Computed values

compound & space group & functional & mean atomic volume [Å³ per atom] & experiment \\
\hline
Cs4PbGe3Br12 & Im-3m & r2SCAN+rVV10 & 35.0 & - \\
cerium cobalt silicide (CeCoSi) & P4/nmm & r²SCAN & 18.6 & - \\
La3Ni2Ga2 & Pbcm & r²SCAN & 22.4 & - \\
manganese platinum germanide (MnPt$_{5}$Ge) & P4/mmm & r²SCAN & 15.7 & - \\
potassium sodium palladium chloride (KNaPdCl$_{6}$) & P312 & r2SCAN+rVV10 & 27.7 & - \\
CeMgPd & P-62m & r²SCAN & 23.3 & volume = 23.25 Å³/atom (diffraction) \\
Ti-W-Al compound Ti$_{6}$WAl$_{5}$ & Cmmm & r²SCAN & 16.1 & - \\
Sn$_{3}$SeS$_{2}$ & C2/c & r2SCAN+rVV10 & 25.0 & - \\
Yb-Rh-Al compound YbRhAl & Pnma & r²SCAN & 18.7 & volume = 18.35 Å³/atom (293 K, diffraction) \\
La3RhAg2 & Cmmm & r²SCAN & 25.8 & - \\
Ca-Ni-Ag compound Ca$_{4}$NiAg & C2/c & r²SCAN & 29.3 & - \\
C$_{22}$H$_{18}$Cu$_{4}$I$_{4}$N$_{4}$S$_{2}$ & P$\bar{1}$ & r2SCAN+rVV10 & 12.8 & - \\
lanthanum yttrium arsenide (LaY$_{2}$As$_{3}$) & Immm & r2SCAN+rVV10 & 26.1 & - \\
rubidium potassium aluminum arsenide (Rb$_{2}$KAlAs$_{2}$) & Ibam & r2SCAN+rVV10 & 31.9 & - \\
sodium strontium calcium fluoride (Na$_{2}$SrCaF$_{8}$) & Imm2 & r²SCAN & 14.0 & - \\
Pr2O2IBr & P4mm & r2SCAN+rVV10 & 23.6 & - \\
Na$_{3}$Pu$_{3}$TeS$_{8}$ & R$\bar{3}$m & r²SCAN & 25.1 & - \\
U$_{2}$O$_{2}$Se & P$\bar{3}$m1 & r²SCAN & 18.8 & - \\
lithium yttrium bismuth selenide (Li$_{3}$YBi$_{2}$Se$_{6}$) & C2/m & r²SCAN & 24.0 & - \\
Ca3ScAg4 & P4/mmm & r²SCAN & 23.6 & - \\
Rh-Al compound Rh$_{4}$Al$_{21}$ & Cmce & r²SCAN & 16.4 & - \\
Cs$_{3}$Sn$_{2}$GeBr$_{9}$ & P$\bar{3}$m1 & r2SCAN+rVV10 & 36.5 & - \\
barium gold arsenide (BaAu$_{2}$As$_{4}$) & Fddd & r2SCAN+rVV10 & 24.9 & - \\
ErZn12 & I4/mmm & r²SCAN & 15.0 & volume = 15.65 Å³/atom (diffraction) \\